Simulation summary

| Crystal | Symmetry | Case | Functional | Remark | Result | expt. |
|---|---|---|---|---|---|---|
| hexagonal cesium magnesium chloride | - | -1.2% biaxial strain in the (0001) plane | SevenNet-l3i5 (machine-learned potential) | - | energy relative to the unstrained structure 0.934 meV/atom; mean in-plane stress (negative in compression) -0.430 GPa | - |
| orthorhombic tantalum tungsten molybdenum arsenide (TaWMoAs3) | Amm2, no. 38 | on the lattice of TaWMoP3 | revTPSS | - | density of states within about 0.2 eV of the Fermi energy 0.429 states/eV per atom | - |
| trigonal rubidium titanium platinum bromide (Rb4TiPtBr12) | P-3m1, no. 164 | - | DFT-PBEsol | - | CBM effective mass 0.76 m0 | - |
| orthorhombic cobalt nickel silicide (CoNi2Si6) | Immm, no. 71 | -1% uniaxial strain along [010] | PET-MAD-S 1.6 (machine-learned potential) | - | energy relative to the unstrained structure 0.696 meV/atom; uniaxial stress (tension positive) -1.799 GPa | - |
| Ge2ZrSiO6 | Amm2 | - | DFT-PBE | - | mean atomic volume 13 Å^3/atom | - |
| Ga2AlN3 | P3m1 | -1% biaxial strain in the (11-20) plane | DFT-PBEsol | - | CBM effective mass 0.22 m0 | - |
| fluorite-type purple plague | - | - | EAM (force field) | - | elastic tensor component C11 48.80 GPa; elastic tensor component C12 72.59 GPa; elastic tensor component C44 -35.83 GPa | - |
| SiSn | Pmma | -1.2% biaxial strain in the (100) plane | GFN1-xTB (tight binding) | without LO-TO splitting | highest optical phonon frequency at Γ 467 1/cm | - |
| Ni3Cu | I4/mmm | - | EAM (force field) | - | mean atomic volume 11 Å^3/atom | - |
| Ca3VO4 | Pm-3m | - | RPBE+U | - | hole conductivity effective mass (directional harmonic mean) 3.266 m0; maximum local spin moment 2.689 Bohr magnetons | - |
| tetragonal tungsten molybdenum oxide (WMoO6) | P4mm, no. 99 | - | rSCAN | doubtful | CBM effective mass 0.24 m0 | - |
| trigonal cadmium mercury selenide (CdHg2Se3) | P3m1, no. 156 | - | PBE0 | doubtful: the run may have ended in a false, metastable or unconverged electronic or spin state | theoretical minimum direct band gap 0.385 eV | - |
| monoclinic scandium yttrium nitride (Sc4YN5) | C2/m, no. 12 | - | DFT-PBE | doubtful: the gap is so narrow that the bands may be crossed or inverted | theoretical minimum direct band gap 0.807 eV | - |
| tetragonal Si2C3 | I-4m2, no. 119 | +3.6% shear strain between [110] and [001] | GFN1-xTB (tight binding) | - | energy relative to the unstrained structure 8.018 meV/atom; σ_shear 7.112 GPa | - |
| tetragonal Rb2Ca2AsSb | P4mm, no. 99 | - | DFT-PBEsol | without LO-TO splitting | highest optical phonon frequency at Γ 208 1/cm | - |
| monoclinic tantalum platinum nickel silicide (TaPtNi2Si4) | Pm, no. 6 | - | DFT (LDA) | doubtful: it includes the strain energy of another functional's geometry | formation enthalpy -0.4 eV per atom | - |
| orthorhombic HfTiO4 (hafnium titanate) | Pmc2_1, no. 26 | -0.75% biaxial strain in the (100) plane | DFT-r2SCAN | - | longest Hf–neighbour distance in the first coordination sphere 2.121 Å; ε⊥ (normal to the (100) plane) 0.246 % | - |
| B3Al5N8 | Pm | - | DFT-PBE | - | CBM effective mass 0.85 m0 | - |
| tetragonal palladium arsenide (Pd3As) | I-4, no. 82 | -2% biaxial strain in the (001) plane | DFT-r2SCAN | - | density of states within about 0.4 eV of the Fermi energy 0.408 states/eV per atom; energy relative to the unstrained structure 4.713 meV/atom; mean in-plane stress (negative in compression) -2.474 GPa | - |
| rhombohedral Na2Li2OS | R3m, no. 160 | - | MACE-MPA-0 (machine-learned potential) | - | softest optical mode frequency at q = 0 (negative if unstable) 48.79 1/cm | - |
| B2 nickel monoaluminide | - | - | DFT-PBEsol | - | mean atomic volume 12 Å^3/atom | volume 11.96 Å³/atom (diffraction) |
| orthorhombic TiSiO4 (titanium orthosilicate) | Cmmm, no. 65 | - | DFT-r2SCAN | - | formation enthalpy -3.1 eV per atom | - |
| B2 PdCu | Pm-3m | at 3 GPa | DFT-PBEsol | doubtful | density of states within about 0.2 eV of the Fermi energy 0.678 states/eV per atom | - |
| trigonal CdZn3S2Se2 | P3m1, no. 156 | -2.4% biaxial strain in the (0001) plane | GLLB-SC | - | theoretical minimum direct band gap 1.442 eV | - |
| hexagonal MoSeTe | P-6m2, no. 187 | +3.6% shear strain between [11-20] and [1-100] | GW (G0W0 from PBE) | - | theoretical band gap 0.9 eV | - |
| monoclinic TaMo3S7Te | Cm, no. 8 | - | r2SCAN+D3(BJ) | - | mean atomic volume 19 Å^3/atom | - |
| zincblende mercury telluride | - | - | DFT-PBE | - | B0 35 GPa | bulk modulus 47.59 GPa |
| orthorhombic intermetallic MnCoPtPd | Pmmm, no. 47 | - | DFT-PBEsol | - | mass per unit volume 13.02 g/cm^3; mean NN distance 2.644 Å; cell length a 3.689 Å; cell length b 3.788 Å; lattice parameter c 3.790 Å; average distance from the Pd site to its 12 nearest neighbors 2.656 Å | - |
| 2H-WSe2 | P63/mmc | +0.75% biaxial strain in the (0001) plane | DFT (LDA) | - | hole conductivity effective mass (directional harmonic mean) 0.777 m0 | WSe2 (1H monolayer, P63/mmc): hole mass 0.42 m_e (monolayer, doped, scanning SET compressibility) |
| orthorhombic cobalt nickel silicide (Co4NiSi10) | Immm, no. 71 | - | LDA (VWN) | - | density of states within about 0.4 eV of the Fermi energy 0.292 states/eV per atom | - |
| rhombohedral nickel cobalt oxide (NiCoO2) | R-3m, no. 166 | on the lattice of PtCoO2 | DFT-PBE | - | net magnetic moment μ 0.1 μ_B/atom | - |
| monoclinic intermetallic RuRh | C2/m, no. 12 | -0.8% biaxial strain in the (100) plane | PET-MAD-S 1.6 (machine-learned potential) | - | energy relative to the unstrained structure 3.414 meV/atom; mean in-plane stress (negative in compression) -5.050 GPa | - |